First-principles data

AlAu5 in P4/mmm by MS1 → mean density of states in a window of roughly ±0.2 eV centred on EF 0.288 states/eV per atom
SiGe in P3m1, at 6 GPa by DFT-r2SCAN → wavenumber of the lowest-lying optical phonon at the Brillouin zone centre (negative if imaginary) 60.36 cm^-1
Ca3GaN3 in P4/mmm by PET-MAD-S 1.6 (machine-learned potential) → GH 38.30 GPa, modulus of elasticity (Hill average) 98.54 GPa, elastic stiffness constant C11 138.3 GPa, elastic stiffness constant C12 35.59 GPa, elastic stiffness constant C13 47.51 GPa, elastic stiffness constant C33 156.9 GPa
CaO2 in C2/c, -4.5% (001) biaxial strain, out-of-plane dimension fixed by DFT-HSE06 → computed bandgap 5.33 eV
SSc2 in P-3m1, uniaxially strained by +2.4% along [1-100] by DFT-PBEsol → mean density of states in a window of roughly ±0.2 eV centred on EF 0.973 states/eV per atom, average band velocity magnitude at EF 2.207 10⁵ m/s, strain-induced change in total energy 3.951 meV/atom, uniaxial stress (+ tensile, − compressive) 2.419 GPa
Hf2CoN in Cmcm, -2.4% uniaxial strain along [010] by PET-MAD-S 1.6 (machine-learned potential) → cell volume per atom 13.6 A^3/atom
Ba2Ag5BiS6 in C2/m by r2SCAN+D3(BJ)-ATM → directional harmonic mean hole mass ⟨1/mh*⟩⁻¹ 1.183 m_0
ZrNbRu in I4mm by HISS → computed bandgap 0.00 eV
MgCd2ZnTe4 in R3m by DFT-HSE06 → computed bandgap 1.78 eV
MAX-phase CGaNb2 by HSE12 (remark: without LO-TO splitting) → highest phonon wavenumber at q = 0 (without LO–TO splitting) 667 cm^-1
Ag2GaInSe4 in I-42m by SevenNet-l3i5 (machine-learned potential) → formation energy -0.43 eV/atom
NbO in Pm-3m, -0.5% uniaxial strain along [111] by HSE12s → computed bandgap 0.00 eV [measured: unstrained NbO (NaCl type, Pm-3m): band gap = 0 eV (a metal, no gap)]
ordered SnSe0.5S0.5 in Pm by PET-MAD-S 1.6 (machine-learned potential) (remark: doubtful: it includes the strain energy of another functional's geometry) → mixing enthalpy with respect to P21/m SnS and P21/m SnSe 5.123 meV/atom
BiNaO6Ti2 in P4mm by DFT-PBEsol → wavenumber of the lowest-lying optical phonon at the Brillouin zone centre (negative if imaginary) 67.46 cm^-1, mean electronic dielectric constant ε∞ 5.838, long-wavelength index of refraction (isotropic average) 2.416, birefringence n∥ − n⊥ relative to the optic axis -0.099 [measured: Na0.5Bi0.5TiO3 (alloy, R3c): refractive index = 2.346 (film, at 2066 nm, ellipsometry)]
ScMoCr4 in F-43m by DFT-r2SCAN → mean density of states in a window of roughly ±0.2 eV centred on EF 0.592 states/eV per atom
Sc3Ir2Ag in Cmmm by DFT-PBEsol (remark: without LO-TO splitting) → highest phonon wavenumber at q = 0 (without LO–TO splitting) 265 cm^-1
CaGeNi4P2 in P4/mmm by PET-OMat-S (machine-learned potential) → cell volume per atom 14.0 A^3/atom
AgLa2 in I4/mmm by DFT-r2SCAN (remark: doubtful) → mean density of states in a window of roughly ±0.2 eV centred on EF 1.264 states/eV per atom
BaSrPt2Ga2Sn4 in Amm2 by DFT-PBEsol → cell volume per atom 24.1 A^3/atom
beta-PbO2 in P42/mnm, +1.5% biaxial strain in the (110) plane by DFT-r2SCAN → lattice strain perpendicular to the (110) planes -0.608 %
GaOsZr in P-62m by DFT-PBEsol (remark: without LO-TO splitting) → highest phonon wavenumber at q = 0 (without LO–TO splitting) 295 cm^-1
Au2PdZn in P4/mmm by SOGGA → B0 178 GPa
MnRh2 in C2/m by BLYP (remark: not the ground state) → magnetization M 1.01 μB per atom
inverse Heusler GaMn2Ni in F-43m by DFT-HSE06 (remark: without LO-TO splitting) → highest phonon wavenumber at q = 0 (without LO–TO splitting) 261 cm^-1